Computed values

Crystal	Symmetry	System	Method	Remark	Maximum zone-center phonon frequency (no LO-TO splitting) [1/cm]	measured
HfTeSe	No. 12	(100) biaxial strain, ε = +0.75%	rVV10	without LO-TO splitting	190	-
InAlSe2	C2/c	-	DFT-PBEsol	without LO-TO splitting	405	-
GaAgCsFrCl6	No. 216	lattice fixed to that of FrCsAgInCl6	DFT-PBEsol	without LO-TO splitting	245	-
HfLi2RbCsSe4	No. 3	-	PET-OMAD-S+D3(BJ) (machine-learned potential)	without LO-TO splitting	443	-
YCo2Sn	I4/mmm	on the lattice of YRh2Sn	MACE-MPA-0 (machine-learned potential)	doubtful: it relaxed to a cell whose proportions differ from the given one's by over 8%; without LO-TO splitting	164	-
ordered Hf0.5Ti0.5SnC2	No. 156	(11-20) biaxial strain, ε = -2%	DFT-PBEsol	without LO-TO splitting	748	-
VBiO5	C2/c	on the lattice of VSbO5	DFT-PBEsol	without LO-TO splitting	896	-
Mg2Si	Fm-3m	-	DFT-r2SCAN	without LO-TO splitting	285	highest zone-centre phonon 267 cm⁻¹ (at 300 K)
GeSbTe3	R3m	-2.4% uniaxial strain along [1-100]	rVV10	without LO-TO splitting	171	-
Cd3BeS2Se2	No. 160	-	PET-OMAD-S (machine-learned potential)	without LO-TO splitting	583	-
PdSr3As4	No. 71	(001) biaxial strain, ε = +2.4%	MACE-MPA-0 (machine-learned potential)	without LO-TO splitting	199	-
TaNb2Si2C5	P3m1	-	HSEsol	without LO-TO splitting	828	-
SrRhAl4Si2	P4/mmm	-	DFT-r2SCAN	without LO-TO splitting	420	-
TaLuN2O	No. 26	lattice fixed to that of LaTaN2O	DFT-HSE06	without LO-TO splitting	941	-
ordered Sn2.5Ge0.5C2	No. 8	-	PET-OMAD-S (machine-learned potential)	without LO-TO splitting	603	-
4H-metallic silver	-	-	DFT-r2SCAN	without LO-TO splitting	168	-
SnCdSe2	No. 123	-	PET-OMat-S (machine-learned potential)	without LO-TO splitting	106	-
SnGe2Te3	No. 8	-	DFT-PBEsol	without LO-TO splitting	140	-
SrCaSn2O6	Imm2	-	DFT-PBEsol	without LO-TO splitting	723	-
ordered MgGe0.5Sn0.5	No. 139	-	DFT (LDA)	without LO-TO splitting	223	-
Co2CaO6	No. 162	ε = +2.25% along [11-20], all other strain components zero	PET-OMat-S (machine-learned potential)	without LO-TO splitting	622	-
Hf2ZrC2	No. 71	-	DFT-PBEsol	without LO-TO splitting	599	-
PdTa3	No. 65	-	EAM (force field)	doubtful: it relaxed to a cell whose proportions differ from the given one's by over 8%; without LO-TO splitting	171	-
Sn2Pd3Mg2	No. 160	-	PET-OMAD-S (machine-learned potential)	without LO-TO splitting	268	-
ordered Sr0.5Ca0.5O	No. 166	-	PET-OMat-S+D3(BJ) (machine-learned potential)	without LO-TO splitting	445	-
CuLaBaO4	No. 107	(001) biaxial strain, ε = +3%	DFT-PBEsol	without LO-TO splitting	504	-
dimanganese phosphide (Mn2P)	No. 129	lattice fixed to that of Mn2As	SevenNet-l3i5 (machine-learned potential)	without LO-TO splitting	353	-
sulfurous anhydride (SO2)	No. 19	-	r²SCAN+D3(BJ)	without LO-TO splitting	1334	SO2 (Aea2): highest zone-centre phonon 1322 cm⁻¹ (infrared absorption)
Co2LuGe2	No. 139	+3% uniaxial deformation along [001]	DFT-PBEsol	without LO-TO splitting	319	-
cubic Laves phase Co2Nb	-	+3% biaxial strain parallel to (001), zero out-of-plane strain	DFT-HSE06	without LO-TO splitting	351	-
LaGa3Al4	P4/mmm	-	PET-OMat-S (machine-learned potential)	without LO-TO splitting	317	-
B2GaAl2N5	No. 119	-	DFT-r2SCAN	without LO-TO splitting	1065	-